First-principles data

## Au in Fm-3m
DFT-PBE results
bulk modulus: 142 GPa
measured: bulk modulus 173.5 GPa (fcc, 298 K)

## Ta₄NbCrC₄ in C2/m
PET-OMat-S (machine-learned potential) results
bulk modulus: 243 GPa

## lutetium niobate (LuNbO₄) in Cmmm
SevenNet-0 (machine-learned potential) results
bulk modulus: 172 GPa

## lead titanate (PbTiO₃) in Pm-3m, constrained to the PbHfO₃ lattice
DFT (LDA) results
bulk modulus: 98 GPa
measured: unstrained PbTiO3 (P4mm): bulk modulus 81.56 GPa

## niobium (Nb) in Im-3m
CHGNet 0.3.0 (machine-learned potential) results
bulk modulus: 132 GPa
measured: bulk modulus 170.2 GPa (bcc)

## manganese (Mn) in Fm-3m
DFT-PBEsol results
bulk modulus: 311 GPa
measured: Mn (I-43m): bulk modulus 131 GPa (powder, X-ray diffraction in a diamond anvil cell to 42 GPa)

## Al₃Pt in Pm-3m
DFT-PBEsol results
bulk modulus: 136 GPa

## ordered AlP₀.₅Sb₀.₅ in P-4m2, constrained to the Al₂AsSb lattice
DFT-PBEsol results
bulk modulus: 52 GPa

## TiV₃Co₄Si₄ in Pm
PET-OMat-S (machine-learned potential) results
bulk modulus: 195 GPa

## SnSi₁₁ in R3, constrained to the GeSi₁₁ lattice
PET-OMat-S (machine-learned potential) results
bulk modulus: 94 GPa

## Ba₃ZrNb₂O₉ in P4/mmm
MACE-MPA-0 (machine-learned potential) results
bulk modulus: 154 GPa

## ordered Sn₀.₁Ge₀.₈Si₀.₁ in Cm
SevenNet-0 (machine-learned potential) results
bulk modulus: 46 GPa